DFT results

Formula	Symmetry	Case	Theory	Remark	Result
Zn15Hf16OsO48	P1	(010) surface	r²SCAN	may be polar	specific surface energy 1.71 J/m2
monoclinic Al2 B1 Ca2 Ru2	No. 12	(001) slab	r²SCAN	-	electron work function 3.03 eV
orthorhombic Hf1 N3 V2	No. 71	-	r²SCAN	-	shear modulus of elasticity 167 GPa; modulus of elasticity 411 GPa
CsMgSb	P4/nmm	-	HSE	-	calculated direct band gap 1.42 eV; calculated band gap in the presence of spin-orbit coupling 1.13 eV
trigonal N36 Ti35	No. 162	-	r²SCAN	-	mean atomic volume 9.6 Å^3/atom
Zn6Ga10Ge9N26	P3	-	r²SCAN	-	mean atomic volume 11.5 Å^3/atom
trigonal C1 La1 N2 Zr2	No. 164	-	r²SCAN	-	density 7.08 g/cc; decomposition energy (negative if stable) 31 meV/atom; atomisation energy per atom 6.92 eV atom⁻¹; density of states at the Fermi level 0.22 per eV per atom
SrSnN2	I-42d	-	HSE06 with spin-orbit coupling where it matters, averaged at 300 K, over all directions	-	average effective mass of holes with the HSE06 hybrid functional 0.95 m_e
monoclinic Te3 Th1 Tl2	No. 11	-	r2SCAN+rVV10	-	incompressibility 27 GPa
BaCaGeO4	Pnma	-	PBEsol ΔSCF, scaled to measurement	-	estimated energy of the first Ce³⁺ 4f–5d absorption band 3.20 eV
triclinic Cu3 O8 Ta2	No. 2	-	GGA-PBEsol	-	E$_{form}$ -1.76 eV atom⁻¹
tetragonal Al2 Bi1 Ir1 Pd2	No. 129	compare: mixture	LDA against the same mixture relaxed again	-	energy above the competing phase assemblage in the local-density approximation 49 meV/atom
cubic Pt1 Si1 Ti1	No. 216	-	r²SCAN	-	mean surface energy of the equilibrium morphology 1.99 J/m2; dominant facet family's share of the equilibrium crystal shape (ECS) area 77 %; flatness of the equilibrium crystal shape 1; Wulff shape elongation 1; sphericity of the equilibrium crystal shape 0.92; 5 nm particle formation energy -0.783 eV atom⁻¹
orthorhombic Ac3 Ge1 S2	No. 71	(001) slab	r²SCAN	-	electron work function 1.87 eV
tetragonal Al1 Li1 O4 Ti1	No. 91	-	r²SCAN	-	calculated direct band gap 4.41 eV
hexagonal Al1 Hf1 Ni1	No. 189	(11$\bar{2}$1) slab, NM calculation	r²SCAN	-	specific surface energy 2.09 J/m2
hexagonal Br3 Cu1 Pb3 Se4 Si1	No. 173	(10$\bar{1}$0) slab	r²SCAN	-	VBM depth below vacuum 5.60 eV
hexagonal Hf2 Ti1	No. 194	-	r²SCAN	-	E$_{form}$ 0.01 eV atom⁻¹
B3AsP2	P3m1	-	r²SCAN	-	density 3.80 g/cc; decomposition energy (negative if stable) 44 meV/atom; atomisation energy per atom 5.01 eV atom⁻¹
Zr4Tl2C3	P-3m1	-	r²SCAN	-	E$_{form}$ -0.73 eV atom⁻¹
GdNbO4	C2/c	(010) surface	r²SCAN	-	E$_{ads}$(H$_2$O) on a metal or metalloid ion -0.98 eV; E$_{ads}$(NH$_3$) on a metal or metalloid ion -1.00 eV; H$_2$O adsorption energy minus NH$_3$ adsorption energy on a metal/metalloid cation 0.02 eV
ScTi8N11	P-1	-	r²SCAN	-	calculated electronic band gap 0.00 eV
KTa4C2N4	P21/m	-	r²SCAN	-	E$_{form}$ -0.91 eV atom⁻¹
orthorhombic Al1 Ba1 Li1 Te3	No. 63	-	r²SCAN	-	electronic contribution to the dielectric constant from r2SCAN 6.35
triclinic Al3 Ga5 Ge1 O14	No. 1	(01$\bar{2}$) slab	r²SCAN	-	specific surface energy 1.42 J/m2
rhombohedral Mg15 O48 Ru1 Ti16	No. 146	-	r²SCAN	-	mean atomic volume 10.2 Å^3/atom
trigonal Au1 Rh1 Sn2	No. 164	-	r²SCAN	-	density 10.80 g/cc; decomposition energy (negative if stable) -21 meV/atom; atomisation energy per atom 4.18 eV atom⁻¹; density of states at the Fermi level 0.40 per eV per atom
NbGeSb	P4/nmm	-	revTPSS	-	mean atomic volume 18.9 Å^3/atom
orthorhombic S1 Zr2	No. 58	-	r2SCAN+rVV10	-	incompressibility 140 GPa
orthorhombic Ag1 Hg1 Pd4 Y1	No. 65	(010) slab, slab: large	r²SCAN	-	oxygen adsorption energy calculated with the r²SCAN functional 2.36 eV
MgInAsTe	P3m1	-	HSE	-	calculated direct band gap 0.95 eV; calculated band gap in the presence of spin-orbit coupling 0.77 eV
WPt3	C2/m	-	r²SCAN	-	density 21.01 g/cc; decomposition energy (negative if stable) 18 meV/atom; atomisation energy per atom 6.52 eV atom⁻¹; density of states at the Fermi level 0.62 per eV per atom